Computed values

We ran hybrid DFT (HSE06) on ZnGeO₃ ilmenite (-2.4% biaxial strain in the (0001) plane) and found that its calculated Eg^dir is 4.887 eV. When ordered PtZr₀.₅Ti₀.₅S₂Se₂ (C2/m, monoclinic) is calculated with BEEF-vdW (remark: without LO-TO splitting), the highest optical phonon frequency at Γ is 302 cm-1. We ran DFT (r2SCAN) on AlIr₇ (Fm-3m, cubic) and found that its density of states N(E) averaged over approximately EF ± 0.2 eV is 0.717 states/eV per atom. When InCu₄Au (F-43m, cubic) is calculated with DFT (r2SCAN), the D_calc is 11.17 g/cm^3, the ⟨dNN⟩ is 2.600 Å, the unit-cell parameter a is 6.957 Å and the average of the 16 shortest interatomic distances from the Au site is 2.916 Å. We ran hybrid DFT (HSE06) on MgRbH₂F (P4/mmm, tetragonal) and found that its D_calc is 3.155 g/cm^3, its ⟨dNN⟩ is 2.218 Å, its unit-cell parameter a is 4.101 Å, its length of lattice vector c is 4.093 Å and its average of the 6 shortest interatomic distances from the Mg site is 2.049 Å. We ran DFT (r2SCAN) on InPO₄ (I4₁/amd, tetragonal) and found that its electron band mass is 0.36 m_0. We ran HSE12s on InHgZnY₃ (I4/mmm, tetragonal) and found that its density of states N(E) averaged over approximately EF ± 0.4 eV is 0.594 states/eV per atom and its mixing energy relative to Y₃Zn₂In and Y₃Hg₂In in the P4/mmm structure is 6.911 meV per atom. In experiments on Cd (P63/mmc), the volume is 21.59 Å³/atom (diffraction). We ran optPBE-vdW on hcp Cd and found that its average volume per atom is 23.3 Å^3/atom. We ran hybrid DFT (HSE06) on PbIn₂HgCl₄ (C2/m, monoclinic) and found that its average volume per atom is 32.3 Å^3/atom. When Cu₂MgBaP₂ (P-3m1, trigonal) is calculated with hybrid DFT (HSE06), the lowest optical phonon frequency at Γ (imaginary shown as negative) is 74.13 cm-1. Measurements on MnNi2Ga (Fm-3m) find a formation enthalpy of -119 kJ/mol (give or take 0.04, by high-temperature direct reaction calorimetry). When MnNi2Ga (P4/mmm) is calculated with r²SCAN-L (remark: doubtful: it includes the strain energy of another functional's geometry), the ΔHf is -0.32 eV/atom. Measurements on unstrained CdSe (wurtzite, P63mc) find a zone-centre TO phonon of 172 cm⁻¹ (E1 (E perpendicular to c)). When CdSe (Fm-3m) (-2.4% biaxial strain in the (110) plane) is calculated with DFT (r2SCAN) (remark: without LO-TO splitting), the highest optical phonon frequency at Γ is 128 cm-1. We ran DFT (PBEsol) on Ir₂SbAsSe₂ (P2₁, monoclinic) and found that its ΔHf is -0.48 eV/atom. When Fe2Co (I4/mmm) (at 4 GPa) is calculated with DFT (PBEsol), the average volume per atom is 10.9 Å^3/atom. When ordered Ta₀.₇₅Nb₀.₂₅AsO (P1, triclinic) is calculated with MACE-MPA-0 (machine-learned potential), the lowest optical phonon frequency at Γ (imaginary shown as negative) is 65.92 cm-1. We ran DFT (PBEsol) on FePd2Cu (P4/mmm) and found that its density of states N(E) averaged over approximately EF ± 0.2 eV is 0.674 states/eV per atom, its avg. Fermi velocity vF is 4.460 10⁵ m/s, its spin polarisation near the Fermi level is -50.86 %, its G_Hill is 68.18 GPa, its isotropic Young's modulus in the Voigt–Reuss–Hill (VRH) scheme is 182.4 GPa and its elastic stiffness constant C11 is 277.3 GPa. When Ga₆CuLa (P4/mmm, tetragonal) (on the lattice of LaAgGa6) is calculated with HSE03, the density of states N(E) averaged over approximately EF ± 0.2 eV is 0.197 states/eV per atom. When ordered Cs₀.₅Rb₀.₅AuO₂ (Amm2, orthorhombic) is calculated with DFT (r2SCAN), the lowest optical phonon frequency at Γ (imaginary shown as negative) is 53.03 cm-1. When ordered Ga₀.₇₅Al₀.₂₅P₀.₂₅As₀.₇₅ (Pmm2, orthorhombic) (+0.5% biaxial strain in the (001) plane) is calculated with DFT (PBEsol) (remark: doubtful), the ε(0) is 14.0. When Nb₂ScB₆ (P6/mmm, hexagonal) is calculated with PET-OMat-S (machine-learned potential), the average volume per atom is 9.4 Å^3/atom. We ran DFT (r2SCAN) on ordered PtAs₀.₅P₁.₅ (P2₁, monoclinic) and found that its average nearest-neighbor distance for arsenic atoms is 2.278 Å. When NiFe₅ (P4/mmm, tetragonal) (+1.5% uniaxial strain along [001]) is calculated with PET-OMat-S (machine-learned potential) (remark: not the ground state), the lowest optical phonon frequency at Γ (imaginary shown as negative) is 73.07 cm-1. When Ag3VS2Te2 (Cmm2) is calculated with DFT (PBEsol), the orientationally averaged effective hole mass (harmonic average) is 0.438 m_0, the G_Hill is 11.36 GPa, the isotropic Young's modulus in the Voigt–Reuss–Hill (VRH) scheme is 29.99 GPa, the Hill-averaged Poisson ratio is 0.319 and the longitudinal sound velocity vl (polycrystalline) is 2.863 km/s. When Cu2GeTe3 (Imm2) (-1.5% uniaxial strain along [001]) is calculated with optB86b-vdW, the density of states N(E) averaged over approximately EF ± 0.2 eV is 0.184 states/eV per atom.